Calculated properties

In₃As₂ (R3̄m) by optB88-vdW → V/N 25 Å³/atom
tetragonal rutile SnO₂, under uniaxial strain of -1% in the [001] direction by MACE-MPA-0 (machine-learned potential) → V/N 12 Å³/atom; vs measured: unstrained SnO2 (P42/mnm): volume 11.91 Å³/atom (diffraction)
BaSrPt₂Ga₂ (P3̄m1) by LDA (remark: doubtful: it relaxed to a cell whose proportions differ from the given one's by over 8%) → V/N 24 Å³/atom
Ti₄ZnCoN₂ (Amm2), +1.2% (010) biaxial strain by PBEsol → V/N 12 Å³/atom